DFT results

Formula	Space group	System	Theory	Remark	Calculated minimum direct band gap [eV]	measured
ordered Zr<sub>0.25</sub>Ti<sub>0.75</sub>O<sub>2</sub>	P-4m2	-1.2% biaxial strain in the (110) plane	r2SCAN	-	2.630	-
PbI2	-	sheet	SCAN	-	3.206	-
Cs<sub>5</sub>SeCl<sub>3</sub>	P-62m	-	PW91	-	0.973	-
TiZrMgO<sub>5</sub>	Amm2	+1.5% shear strain between [100] and [010]	LDA	-	3.142	-
TiSiO<sub>4</sub>	I4<sub>1</sub>md	-1.5% biaxial strain in the (100) plane	GLLB-SC	-	3.801	-
ZnTe	F-43m	-4.5% uniaxial strain along [110], other dimensions held	PBE0	-	2.600	unstrained ZnTe (sphalerite, F-43m): band gap = 2.2 eV
Mg<sub>6</sub>SeTe<sub>5</sub>	Cmmm	+2.4% biaxial strain in the (001) plane, other dimensions held	HSE06@PBE	-	1.115	-
gamma-Ge<sub>3</sub>N<sub>4</sub>	Fd-3m	-	PBE0@PBE	-	4.112	-
AlScBi<sub>2</sub>O<sub>6</sub>	P4/mmm	-	HSE06	-	2.164	-
Li<sub>2</sub>O	Pn-3m	-	RPBE	-	3.045	-
Pb<sub>3</sub>S<sub>2</sub>Se	Immm	-	HSE06@PBE	-	0.602	-
ordered Sn<sub>0.25</sub>Si<sub>0.75</sub>	R-3m	-	HSE06	-	0.432	-
In6TeO12	R-3	-	PBE	-	1.254	-
RbCs<sub>5</sub>Cl<sub>6</sub>	P2/m	-	HSE06	-	6.304	-
SnOsO	Pmn2<sub>1</sub>	+2.4% biaxial strain in the (001) plane, other dimensions held	r2SCAN	-	0.776	-
Al<sub>2</sub>ScGaO<sub>6</sub>	R3	-2.25% biaxial strain in the (0001) plane	GW (G0W0@PBE)	-	7.348	-
WHfO<sub>5</sub>	Pmn2<sub>1</sub>	-	HSE06@PBE	-	2.579	-
SnHfSr<sub>2</sub>O<sub>6</sub>	P4/mmm	-	HSE06@PBE	-	4.829	-
SiZr<sub>2</sub>GeO<sub>8</sub>	Pmm2	at 0.5 GPa	HSE06@PBE	-	3.124	-
WTiO<sub>5</sub>	I4mm	at 5 GPa	HSE06	-	1.985	-
Rb<sub>2</sub>SiBrI<sub>5</sub>	I4mm	-	B3LYP	-	1.262	-
Nb2O5	I4/mmm	-	GW (G0W0@PBEsol)	-	2.296	Nb2O5 (orthorhombic, Pbam): band gap = 3.5 eV
Ti<sub>2</sub>SrBaO<sub>6</sub>	Fm-3m	-	HSE03	-	2.941	Ti2SrBaO6 (alloy, Pm-3m): smallest direct gap = 3.96 eV (film, optical transmittance)
Ga<sub>2</sub>InN<sub>3</sub>	P3m1	-	LDA	-	0.531	-
Mg<sub>2</sub>PI	R3m	-	GW (G0W0@PBE)	-	2.156	-
Sb<sub>2</sub>Te<sub>3</sub>	-	2D sheet	PBEsol	-	0.926	-
Zn<sub>2</sub>ScSe<sub>3</sub>F	P-6m2	at 8 GPa	GW (G0W0@PBE)	-	2.492	-
SnZrS<sub>3</sub>Se	P3m1	on the lattice of WSnS3Se	HSE06	doubtful: the step to a band edge, which was taken from another method's bands, may not hold here	1.012	-
ordered Ga<sub>0.5</sub>In<sub>0.5</sub>N	P3m1	-	GLLB-SC	-	0.853	Ga0.5In0.5N (alloy, wurtzite, P63mc): band gap = 1.75 eV (film, 295 K, optical absorption)
InAgI<sub>2</sub>	-	2D sheet, -0.8% uniaxial strain along a shortest lattice vector	HSE06@PBE	-	2.844	-
Sn<sub>3</sub>MgO<sub>4</sub>	Pm	at 2 GPa	PBE+D3(BJ)	-	1.012	-
ordered In<sub>0.25</sub>Ga<sub>0.75</sub>N	Cm	+0.5% biaxial strain in the (100) plane	HSE06@PBE	-	1.917	In0.25Ga0.75N (alloy, P63mc): band gap = 2.55 eV (film, 105 nm, 295 K, optical transmission)